First-principles data

[PBE0@PBE] GaAl4P5 (Imm2), +1% uniaxial strain along [010]: calculated energy gap = 2.84 eV
[HSE06@PBE] InGaSe2, sheet, +3.2% uniaxial strain along a shortest lattice vector: calculated energy gap = 2.23 eV
[DFT-PBEsol] MnZn3 (No. 194): calculated energy gap = 0.00 eV
[DFT-HSE06] AlGa3In2Sb6 (No. 156), under +4.5% shear between [1-100] and [11-20] (remark: doubtful: the step to a band edge, which was taken from another method's bands, may not hold here): calculated energy gap = 0.00 eV
[HSE06@PBE] orthorhombic disilver sulfate, under biaxial strain of -3% in the (100) plane, other dimensions fixed: calculated energy gap = 3.04 eV [measured: unstrained Ag2SO4 (orthorhombic, Fddd): band gap = 3.86 eV (powder, 300 K, UV-vis-NIR diffuse reflectance)]
[DFT-HSE06] LuYO3 (P3m1), +2% biaxial strain in the (0001) plane, other dimensions held: calculated energy gap = 5.80 eV
[LDA+SOC] germanium(II) sulfide (GeS) (No. 194): calculated energy gap = 0.00 eV [measured: GeS (Pnma): band gap = 1.65 eV]
[r²SCAN+D3(BJ)] As2F11I2 (No. 5): calculated energy gap = 0.00 eV
[DFT-PBE] HfSi (Cmmm), on the lattice of TiSi: calculated energy gap = 0.00 eV
[DFT-PBE] Cd2CuMn (No. 123), -1.2% (001) biaxial strain: calculated energy gap = 0.00 eV
[DFT-HSE06] PtS2Se2Zr (No. 10): calculated energy gap = 0.90 eV
[HSE06@PBE] ordered Ge0.5Si0.5O2 (No. 113): calculated energy gap = 4.55 eV
[SCAN] Ga3N2Sb (No. 186): calculated energy gap = 0.00 eV
[HSE03] rhombohedral ferric fluoride (No. 167), +1.5% (0001) biaxial strain: calculated energy gap = 5.16 eV
[DFT-PBEsol] AlMo3 (No. 166): calculated energy gap = 0.00 eV [measured: AlMo3 (Pm-3n): band gap = 0 eV (a metal, no gap)]
[WC] Mg2O3Zn (No. 164), +1% (0001) biaxial strain: calculated energy gap = 3.25 eV
[GW (G0W0 from PBE)] ordered Sn0.125Si0.875 (No. 215): calculated energy gap = 0.66 eV
[HSEsol] magnesium germanium nitride (MgGeN2) (No. 156): calculated energy gap = 1.23 eV [measured: MgGeN2 (Pna21): band gap = 4.28 eV (film, optical transmittance)]
[PBE0@PBE] ordered GaTe0.25Se0.75 (No. 10), +1.5% (001) biaxial strain: calculated energy gap = 1.78 eV
[DFT-PBE] C2SiTi (No. 156), +3.6% (0001) biaxial strain: calculated energy gap = 1.24 eV
[revPBE] cadmium diiodide (CdI2), 2D sheet: calculated energy gap = 2.57 eV
[DFT-PBE] MgZn2O3 (P-3m1), at 6 GPa: calculated energy gap = 1.89 eV [measured: MgZn2O3 (alloy, P63mc): band gap = 3.99 eV (film, optical transmission)]
[GW (G0W0 from PBE)] InAlN2 (R-3m): calculated energy gap = 2.91 eV [measured: Al0.5In0.5N (alloy, wurtzite, P63mc): optical gap = 2.56 eV (film, sputtered on sapphire, degenerate n-type 10^20-10^21 cm-3, Burstein-Moss shifted)]
[PBE0@PBE] Ca2MgH4P2O10 (P-1), -2% biaxial strain in the (001) plane: calculated energy gap = 8.45 eV
[GW (G0W0 from PBEsol)] herzenbergite (stannous sulfide): calculated energy gap = 1.07 eV [measured: band gap = 1.1 eV (herzenbergite, indirect)]
[GW (G0W0 from PBEsol)] HfPtSn (No. 216): calculated energy gap = 1.25 eV
[WC] Au2BiCoIn (No. 156), in the unit cell of CoAu2InSb: calculated energy gap = 0.00 eV
[DFT (LDA)] FeMnNiPt (No. 47), -1.2% (001) biaxial strain: calculated energy gap = 0.00 eV
[DFT (LDA)] AgBiO2 (No. 99) (remark: doubtful: the gap is so narrow that the bands may be crossed or inverted): calculated energy gap = 0.07 eV
[revPBE] Cd3Pt3Sn2 (No. 25): calculated energy gap = 0.00 eV
[DFT-PBEsol] Br3Cl3K2Te (No. 160): calculated energy gap = 2.05 eV
[DFT-PBEsol] magnesium monoxide (MgO) (No. 166), in the unit cell of MnO: calculated energy gap = 3.40 eV [measured: unstrained MgO (magnesia, Fm-3m): band gap = 7.8 eV]